Simulation summary

TaW4MoN6 in P-6m2, #187 was studied in GGA-PBEsol, where its DOS within ~0.4 eV of EF equals 0.472 states/eV per atom. Within GGA-PBEsol, CrRh3 in Pm-3m (spins tetrahedral) is found to have a DOS within ~0.4 eV of EF of 1.163 states/eV per atom and a largest local magnetic moment (spin contribution) of 1.433 μ_B. Within r2SCAN+D4, La4In5Te13 in Pbam is found to have a DOS within ~0.4 eV of EF of 0.172 states/eV per atom. Nb5B6 in Cmmm, #65 (+1.5% uniaxial strain along [010]) was studied in mBEEF, where its DOS within ~0.4 eV of EF equals 0.289 states/eV per atom. Within r2SCAN+D3(BJ), Ti2Ta2Se7Te in Pm, #6 (on the lattice of Hf2Ta2Se7Te) is found to have a DOS within ~0.4 eV of EF of 0.477 states/eV per atom. ScZrP2 in P4/mmm was studied in r²SCAN, where its DOS within ~0.4 eV of EF equals 0.332 states/eV per atom and its energy per atom referenced to the R-3m atomic arrangement equals -0.288 meV atom⁻¹. Within DFT-LDA, Nb2WReTe8 in Pmm2, #25 is found to have a DOS within ~0.4 eV of EF of 0.580 states/eV per atom. CoGaGe in Pnma (-1.5% biaxial strain in the (001) plane) was studied in GGA-PBEsol, where its DOS within ~0.4 eV of EF equals 0.585 states/eV per atom, its E_strained − E_unstrained equals 3.719 meV atom⁻¹ and its ⟨σ∥⟩ (tension positive) equals -2.896 GPa. Within r²SCAN, Y6AsP4Bi in C2/m, #12 (+1.6% uniaxial strain along [001]) is found to have a DOS within ~0.4 eV of EF of 0.105 states/eV per atom, an E_strained − E_unstrained of 2.381 meV atom⁻¹ and a uniaxial stress σ (positive in tension) of 1.980 GPa. TiNb3Pd12 in P-3m1, #164 (on the lattice of Zr3TiPd12) was studied in GGA-PBEsol, where its DOS within ~0.4 eV of EF equals 0.931 states/eV per atom. La2BiTe in Fddd, #70 was studied in GGA-PBEsol, where its DOS within ~0.4 eV of EF equals 0.527 states/eV per atom. Within GGA-PBEsol, Ag8CuSn3 in P3m1, #156 (remark: doubtful) is found to have a DOS within ~0.4 eV of EF of 0.357 states/eV per atom. La4AgS7 in C2/m (+1.2% biaxial strain in the (010) plane) was studied in HSE (remark: doubtful: a missing or small moment may come from starting with too little spin, or none), where its DOS within ~0.4 eV of EF equals 0.036 states/eV per atom. Within r²SCAN, Ta2VPd12 in I4/m is found to have a DOS within ~0.4 eV of EF of 0.793 states/eV per atom. Mo3Al2C in P4_132, #213 (-1.6% uniaxial strain along [111]) was studied in r²SCAN, where its DOS within ~0.4 eV of EF equals 0.618 states/eV per atom, its E_strained − E_unstrained equals 3.308 meV atom⁻¹ and its uniaxial stress σ (positive in tension) equals -5.179 GPa. MgNi2 in Pnma was studied in PBEsol+SOC, where its DOS within ~0.4 eV of EF equals 1.060 states/eV per atom. Within DFT-LDA, TiMo3Se5Te3 in Cm, #8 (+2.25% biaxial strain in the (100) plane, other dimensions held) is found to have a DOS within ~0.4 eV of EF of 0.423 states/eV per atom. Within HSE, ordered Fe7Al0.5Ga0.5 in Cmmm, #65 is found to have a DOS within ~0.4 eV of EF of 0.412 states/eV per atom, a spin polarization ratio near the Fermi energy of -48.31 % and a largest local magnetic moment (spin contribution) of 3.077 μ_B. Within HSE, IrPdNi4Ge4Si2 in I4mm, #107 is found to have a DOS within ~0.4 eV of EF of 0.334 states/eV per atom. Ir8Ni3 in C2/m (at 2.5 GPa) was studied in SOGGA11, where its DOS within ~0.4 eV of EF equals 1.249 states/eV per atom. Within r²SCAN, anticotunnite Mg2Ge (+0.8% biaxial strain in the (001) plane) is found to have a DOS within ~0.4 eV of EF of 0.150 states/eV per atom, an E_strained − E_unstrained of 0.948 meV atom⁻¹ and a ⟨σ∥⟩ (tension positive) of 0.990 GPa. UAu2 in Cmmm was studied in HSE, where its DOS within ~0.4 eV of EF equals 0.604 states/eV per atom and its largest local magnetic moment (spin contribution) equals 2.516 μ_B. Measurements on UAu2 (P6/mmm) find an ordered moment of 1 μB (for U, 2 K, magnetometry and neutron diffraction). CoOF in P4_12_12, #92 (spins up-up-down-down) was studied in GGA-PBEsol, where its DOS within ~0.4 eV of EF equals 0.714 states/eV per atom, its largest local magnetic moment (spin contribution) equals 1.677 μ_B and its total energy relative to the calculation initialised with parallel magnetic moments equals -34.20 meV per Co atom. MnFe2Si in P4/mmm (spins 120° spiral) was studied in GGA-PBEsol, where its DOS within ~0.4 eV of EF equals 0.884 states/eV per atom, its largest local magnetic moment (spin contribution) equals 2.515 μ_B and its relative total energy (ferromagnetic start = 0) equals 112.4 meV per Mn atom. Within r²SCAN, LuScNb2Si2 in Ima2, #46 is found to have a DOS within ~0.4 eV of EF of 0.679 states/eV per atom. Within HISS, RuCo2Ni2Si10 in R3m (-1.2% biaxial strain in the (0001) plane) is found to have a DOS within ~0.4 eV of EF of 0.187 states/eV per atom. Within MS-B86bl, Mg3CdHfO6 in R3m, #160 is found to have a DOS within ~0.4 eV of EF of 0.283 states/eV per atom. Ba2FeTaO6 in P4/mmm, #123 (P4/mmm order with 33% unlike pairs) was studied in mBEEF, where its DOS within ~0.4 eV of EF equals 0.137 states/eV per atom, its spin polarization ratio near the Fermi energy equals -65.53 % and its largest local magnetic moment (spin contribution) equals 4.022 μ_B. Within GFN1-xTB (tight binding), TaMo3Se8 in P-6m2, #187 (+1.6% biaxial strain in the (0001) plane) (remark: doubtful: it relaxed to a cell whose proportions differ from the given one's by over 8%) is found to have a DOS within ~0.4 eV of EF of 0.340 states/eV per atom, an E_strained − E_unstrained of 5.085 meV atom⁻¹ and a ⟨σ∥⟩ (tension positive) of 2.439 GPa. wurtzite-stannite Cu2MnGeSe4 was studied in GGA-PBEsol, where its DOS within ~0.4 eV of EF equals 0.180 states/eV per atom, its spin polarization ratio near the Fermi energy equals -17.22 % and its largest local magnetic moment (spin contribution) equals 4.078 μ_B. Within HSE, Zr4C2NO in P-1, #2 is found to have a DOS within ~0.4 eV of EF of 0.228 states/eV per atom. Within SOGGA, HgCd6S3Se4 in R3m, #160 (remark: doubtful) is found to have a DOS within ~0.4 eV of EF of 0.323 states/eV per atom.